DFT results

HSE06 predicts that silver(I) hexafluoroantimonate (R-3, #148) (at 6 gigapascals) has a frequency of the lowest Γ-point optical mode (negative values denote imaginary frequencies) of 84.80 1/cm.
PBEsol+D3 gives ferroelectric sodium nitrite a frequency of the lowest Γ-point optical mode (negative values denote imaginary frequencies) of 134.7 1/cm.
r²SCAN predicts that Cd3ZnTe3S (Pmm2) (-1% uniaxial strain along [001]) has a frequency of the lowest Γ-point optical mode (negative values denote imaginary frequencies) of 31.66 1/cm.
rev-vdW-DF2 predicts that gray elemental selenium (at 4 gigapascals) has a frequency of the lowest Γ-point optical mode (negative values denote imaginary frequencies) of 137.9 1/cm, a lattice thermal conductivity at room temperature, averaged over x, y and z of 5.200 W/m-K, a phonon thermal conductivity κph in the plane normal to c at room temperature of 4.092 W/m-K, a c-axis lattice thermal conductivity at room temperature of 7.415 W/m-K and an orientation-averaged phonon thermal conductivity at room temperature for isotopically pure material of 5.366 W/m-K. Measurements on Se (P3121) at ambient pressure find a thermal conductivity of 1.3 W/(m K) (in the basal plane, 300 K, compiled reference value). Measurements on Se (gray (trigonal), P3121) at ambient pressure find a thermal conductivity of 4.52 W/(m K) (along c, 298 K). Measurements on Se (hexagonal, P3121) at ambient pressure find a thermal conductivity of 0.02 W/(cm K), or 2 W/(m K) (300 K).
r²SCAN gives BaSr5Si2O10 (Fmm2, #42) (-2.4% isotropic strain within the (001) plane) a frequency of the lowest Γ-point optical mode (negative values denote imaginary frequencies) of 46.88 1/cm, an average high-frequency dielectric constant of 3.323 and a directionally averaged long-wavelength refractive index of 1.823.
HSE06 gives SrCuPb (P6_3/mmc, #194) (remark: doubtful: it relaxed to a cell whose proportions differ from the given one's by over 8%) a frequency of the lowest Γ-point optical mode (negative values denote imaginary frequencies) of 42.01 1/cm.
HSE03 predicts that Pt2Cd3 (P-3m1) has a frequency of the lowest Γ-point optical mode (negative values denote imaginary frequencies) of 75.07 1/cm.
r²SCAN predicts that FeCo2Ga (Fm-3m, #225) (uniaxial strain ∥ [111]: -0.75%) has a frequency of the lowest Γ-point optical mode (negative values denote imaginary frequencies) of 225.5 1/cm.
r²SCAN predicts that calcium metavanadate (C2/m, #12) has a frequency of the lowest Γ-point optical mode (negative values denote imaginary frequencies) of 113.4 1/cm, an average high-frequency dielectric constant of 3.740 and a directionally averaged long-wavelength refractive index of 1.934.
LDA predicts that thallium trichlorostannate (R-3, #148) has a frequency of the lowest Γ-point optical mode (negative values denote imaginary frequencies) of 37.37 1/cm.
PET-OMat-S (machine-learned potential) gives Mn2Ge (P6_3/mmc, #194) a frequency of the lowest Γ-point optical mode (negative values denote imaginary frequencies) of 56.42 1/cm.
PBEsol predicts that BaPtAuIn (R3m) has a frequency of the lowest Γ-point optical mode (negative values denote imaginary frequencies) of 63.46 1/cm, a phonon-limited in-plane resistivity ρab at room temperature of 16.59 μΩ cm, a phonon contribution to the c-axis resistivity at room temperature of 71.76 μΩ cm, a dimensionless electron–phonon coupling λel-ph of 0.492 and an electron mean free path λ (300 K) of 7.061 nm.
PET-OMat-S (machine-learned potential) predicts that L12 Pt3Sn ((001) plane strained biaxially by +2%, remaining dimensions unchanged) has a frequency of the lowest Γ-point optical mode (negative values denote imaginary frequencies) of 62.75 1/cm.
HSE06 predicts that Sc2ZrIn (P4/mmm, #123) has a frequency of the lowest Γ-point optical mode (negative values denote imaginary frequencies) of 111.7 1/cm.
r²SCAN predicts that zinc zirconate (R3c, #161) has a frequency of the lowest Γ-point optical mode (negative values denote imaginary frequencies) of 89.56 1/cm, an average high-frequency dielectric constant of 4.580, a directionally averaged long-wavelength refractive index of 2.140 and a birefringence Δn (ne − no) of -0.038.
r²SCAN predicts that MgBi2O4 (C2/m, #12) has a frequency of the lowest Γ-point optical mode (negative values denote imaginary frequencies) of 60.05 1/cm, an average high-frequency dielectric constant of 4.854 and a directionally averaged long-wavelength refractive index of 2.203.